Simulation summary

- WZrLi₂O₆ (R3, No. 146): HSE06@PBE calculated bandgap 5.1 eV
- PdLi₂O₂ (C2/c, No. 15): GGA-PBE atomic volume 11 Å³/atom [expt.: PdLi2O2 (Immm): volume = 10.41 Å³/atom (diffraction)]
- In₃PSb₂ (P3m1, No. 156): GGA-PBE min. optical phonon freq. at Γ (imag. as negative) 31.43 cm^-1
- GePb₂O₆ (C222, No. 21): r²SCAN density 4.880 g/cm³, average nearest-neighbour interatomic distance 1.878 Å, a-axis length 5.881 Å, b 10.08 Å, unit cell dimension c 6.696 Å, average distance from the Pb site to its 4 nearest neighbors 2.046 Å
- ordered InAs₀.₅Sb₀.₅ (P3m1, No. 156): GGA-PBEsol formation enthalpy -0.1 eV atom⁻¹
- PdTiSi₂ (Pmc2₁, No. 26), -1.5% equibiaxial strain in (001): PET-OMat-S (machine-learned potential) atomic volume 15 Å³/atom
- chalcopyrite ZnGeP₂, +1% strain applied along the [001] axis: r²SCAN+D3(BJ) directionally averaged hole effective mass (harmonic mean) 0.212 mₑ [expt.: unstrained ZnGeP2 (chalcopyrite, I-42d): hole mass = 0.5 m_e]
- GaCo₄Mn₂Si (R3̄m, No. 166): GGA-PBEsol electronic density of states near the Fermi level (within about 0.2 eV) 0.379 states/eV per atom, spin polarisation near the Fermi level 94.99 %, maximum site-projected spin moment 2.672 μ_B
- PbCsBr₂I (P4/mmm, No. 123), +0.8% equibiaxial strain in (100): GGA-PBEsol min. optical phonon freq. at Γ (imag. as negative) -30.82 cm^-1
- Sn₂GeSiO₈ (Cmmm, No. 65), -3% strain applied along the [010] axis: GGA-PBEsol atomic volume 10 Å³/atom
- V₃Fe₂Ca₅O₁₄ (P1, No. 1): r²SCAN maximum site-projected spin moment 3.710 μ_B
- Al₃NPAs (Imm2, No. 44): r²SCAN (remark: without LO-TO splitting) highest Γ-point phonon frequency 535 cm^-1